{"compound": "Y2RuP", "space_group": "Amm2", "method": "r2SCAN", "atomic volume [Å^3/atom]": 20.9}
{"compound": "AgAu3La2", "space_group": "No. 25", "method": "vdW-DF-C09", "density of electronic states g(E) within roughly 0.2 eV on either side of the Fermi level [states/eV per atom]": 0.769}
{"compound": "BeTe", "space_group": "F-43m", "system": "-2.25% uniaxial strain along [110]", "method": "PET-OMat-S (machine-learned potential)", "remark": "without LO-TO splitting", "ω_max(Γ) [cm-1]": 473, "measured": "BeTe (F-43m): highest zone-centre phonon 461 cm⁻¹ (film, Raman scattering)"}
{"compound": "K3RbN4F2", "space_group": "No. 8", "system": "under 5 GPa", "method": "AM05", "density of electronic states g(E) within roughly 0.2 eV on either side of the Fermi level [states/eV per atom]": 0.412}
{"compound": "Cs3TlF4", "space_group": "R3m", "system": "-1% biaxial strain in the (0001) plane", "method": "optB88-vdW", "atomic volume [Å^3/atom]": 24.9}
{"compound": "Al3Ga4PAs6", "space_group": "No. 160", "system": "under uniaxial strain of +1.5% in the [0001] direction", "method": "SevenNet-0 (machine-learned potential)", "wavenumber of the lowest-lying optical phonon at the Brillouin zone centre (negative if imaginary) [cm-1]": 33.98}
{"compound": "CuAgYMg", "space_group": "No. 216", "method": "r2SCAN", "atomic volume [Å^3/atom]": 19.7}
{"compound": "ZnCs2F4", "space_group": "No. 139", "method": "HSE06", "computed direct band gap [eV]": 7.699, "polycrystalline shear modulus in the Voigt-Reuss-Hill approximation [GPa]": 13.99, "isotropic Young's modulus in the Voigt–Reuss–Hill (VRH) scheme [GPa]": 36.21, "C11 [GPa]": 54.18, "C12 [GPa]": 24.13, "C13 [GPa]": 17.99}